Computed values

1. rhodochrosite (MnCO3), v_Mn^{×}, 40-atom cell, chemical potentials of the pure elements: GGA-PBE E_f 1.94 eV
2. TaWS4 in P-6m2, neutral S vacancy (next to 3 W), 24-atom cell: SCAN near-Fermi-level density of states (DOS, window half-width ≈ 0.4 eV) 0.401 states/eV per atom
3. Tl2O, v_O^{×} in a sheet, 36-atom simulation cell, O-rich chemical potentials: r2SCAN+D3(BJ)-ATM (remark: doubtful: it includes the strain energy of another functional's geometry) E_f 2.61 eV
4. tetragonal Hf2CN in P4/mmm, No. 123, v_Hf^{×} (next to 4 C and 2 N), 32-atom host supercell: GGA-PBEsol near-Fermi-level density of states (DOS, window half-width ≈ 0.4 eV) 0.213 states/eV per atom
5. Ga2TeSe, neutral Se-on-Ga antisite (next to 1 Ga and 3 Te) in a sheet, 64-atom cell, from the pure elements: PBE+D3 (remark: doubtful: it includes the strain energy of another functional's geometry) E_f 2.13 eV
6. tetragonal Sr2AsH in P4/mmm, No. 123: GGA-PBE near-Fermi-level density of states (DOS, window half-width ≈ 0.4 eV) 0.060 states/eV per atom
7. tetragonal MgCd2ZnSe4 in I-4, No. 82: MACE-MPA-0 (machine-learned potential) shear modulus (VRH average) 16.65 GPa, polycrystalline Young's modulus (Hill) 44.38 GPa, elastic stiffness coefficient c11 56.97 GPa, elastic stiffness coefficient c12 37.99 GPa, elastic stiffness coefficient c13 38.00 GPa, elastic stiffness coefficient c33 56.60 GPa
8. monoclinic ZrPtSe4 in P2/m, No. 10, two-dimensional (2D) nanosheet, 4-layer: PBE+D3(BJ) (remark: doubtful: the cells may differ in a second way, such as a distortion that only some of them made, so their differences needn't come from the stated change) VBM depth below vacuum 5.00 eV
9. monoclinic Si6Ge5C in C2, No. 5: GGA-PBEsol mean atomic volume 18.9 A^3/atom
10. SrCuNiAs2 in I-4m2, Ge substituting for As, 1 in 10: GGA-PBEsol energy of substitution 0.22 eV
11. tetragonal BaSrO2 in P4/mmm, No. 123: PW91 calculated VBM–CBM gap 2.33 eV
12. orthorhombic Ba2PdO3 in Immm, No. 71: GGA-PBE mean atomic volume 17.8 A^3/atom [measured: volume 17.39 Å³/atom (diffraction)]